First-principles data

Calculations on ordered Sc0.375Ga0.125Al0.5N [Cm, monoclinic] (ε_biax = +1% in the (010) plane) with GW (G₀W₀@r2SCAN) yield a calculated smallest direct gap of 4.503 eV.

With PBEsol+D3, we obtain for SnGe2C3Si2 [P1] (remark: doubtful: the gap is so narrow that the bands may be crossed or inverted) a calculated smallest direct gap of 0.028 eV.

With GGA-PBEsol, we obtain for MgGa2O4 [Cmce] a calculated smallest direct gap of 1.870 eV.

Calculations on Ba2NiPtO6 [P3m1, trigonal] with HSE06 hybrid DFT yield a calculated smallest direct gap of 2.451 eV.

Calculations on ordered In0.75Al0.125Ga0.125P [Amm2, orthorhombic] with HSE06 hybrid DFT yield a calculated smallest direct gap of 1.807 eV.

With HSE06+D3, we obtain for argon (Ar) [R-3m, rhombohedral] a calculated smallest direct gap of 10.20 eV, a shear modulus (Hill average) of 1.07 GPa, a Young's modulus (Hill average) of 2.83 GPa, an energy relative to the fcc structure of 0.48 meV/atom and a Poisson's ratio (Hill average) of 0.318. Experiment gives Ar (fcc, Fm-3m) a band gap of 14.2 eV. Experiment gives Ar (solid, Fm-3m) a shear modulus of 1 GPa (76.8 K, Hill average of single-crystal elastic constants), a Young's modulus of 3.5 GPa (0 K) and a Poisson's ratio of 0.261 (76.8 K, Hill average of single-crystal elastic constants).

With GGA-PBEsol, we obtain for ordered Si0.5Ge1.5N2O [P1, triclinic] (ε_biax = +4.5% in the (001) plane) a calculated smallest direct gap of 2.602 eV.

Calculations on Ga2TeSe [P63mc] (+0.8% biaxial strain in the (0001) plane) with TASK yield a calculated smallest direct gap of 1.451 eV. In experiments on GaTe0.5Se0.5 (alloy, monoclinic, C2/m), the band gap is 1.8 eV (nanostructure, photoluminescence).